alpha-cristobalite silica | PET-OMat-S (machine-learned potential) | V/N 15.3 Å³/atom; vs experiment: volume = 14.35 Å³/atom (diffraction)
intermetallic Nb6ReAl (Pm-3, cubic) | r2SCAN+D3(BJ)+SOC | V/N 17.0 Å³/atom